## PbSiGe2 in R3m, -2% uniaxial strain along [1-100]
PBEsol results
average lateral strain: 0.560 %

## Ti2LaNaO6 in P4/mmm, #123, lattice fixed to that of NaLaZr2O6
LAK results
me*: 0.83 mₑ

## PbZrSr2O6 in Amm2, #38, under an applied pressure of 2 GPa
RPBE results
calculated band gap: 0.49 eV

## Mo2NbTi in Imm2, #44, uniaxial [100] strain of +1.6%
r²SCAN results
unit-cell parameter a: 3.239 Å
cell parameter along the b axis: 4.415 Å
unit-cell parameter c: 9.185 Å
crystallographic density Dx: 8.411 g/cm³
average nearest-neighbor distance ⟨dNN⟩: 2.715 Å
shortest Ti nearest-neighbour distance: 2.740 Å

## Ru3LaSi2 in P6/mmm, #191, -0.8% biaxial strain parallel to (0001)
PBEsol results
unit-cell parameter a: 5.580 Å
unit-cell parameter c: 3.603 Å
crystallographic density Dx: 8.515 g/cm³
average nearest-neighbor distance ⟨dNN⟩: 2.551 Å
shortest Ru nearest-neighbour distance: 2.417 Å
maximum first-shell Ru–neighbour separation r_max: 2.417 Å
observed: unstrained Ru3LaSi2 (P6/mmm): a = 5.676, c = 3.558 Å (powder XRD at room temperature)

## alpha-Ga, +3.6% biaxial strain parallel to (100)
PBEsol results
average DOS within approximately ±0.2 eV of the Fermi level: 0.211 states/eV per atom
strain-induced change in total energy: 12.83 meV/atom
average of the two in-plane principal stresses (tension taken as positive): 2.557 GPa

## Ag3In in Fm-3m, #225
PET-MAD-S 1.6 (machine-learned potential) results
formation energy per atom: -0.02 eV atom⁻¹

## GaN, +2.4% biaxial strain in (11-20), no Poisson relaxation
Stillinger-Weber (force field) results
strain-induced change in total energy: 19.55 meV/atom
average of the two in-plane principal stresses (tension taken as positive): 10.98 GPa

## alpha-Li3N
LDA results
remark: without LO-TO splitting
maximum zone-center phonon frequency (no LO-TO splitting): 726 cm-1

## Li2S in P42/mnm, #136
PBE0@PBE results
calculated direct band gap: 4.455 eV

## Al2Ga2NP3 in Pm, #6
PBE results
compression modulus: 87 GPa

## WSnK2O6 in P4/mmm, #123
PBEsol results
mean atomic volume: 12.8 Å³ per atom

## CrTa2N3 in P-62m, #189, under an applied pressure of 9 GPa
PBEsol results
net magnetization: 0.24 μB per atom

## NbAl2 in P6/mmm, #191
RPBE results
remark: without LO-TO splitting
maximum zone-center phonon frequency (no LO-TO splitting): 376 cm-1

## zinc-blende MgTe
LDA results
static dielectric constant κ: 7.8
observed: MgTe (β, wurtzite, P63mc): static permittivity 6.1

## NbTaK2O6 in Fm-3m, #225
SCAN results
remark: doubtful
harmonic mean of the directional hole effective masses: 1.474 mₑ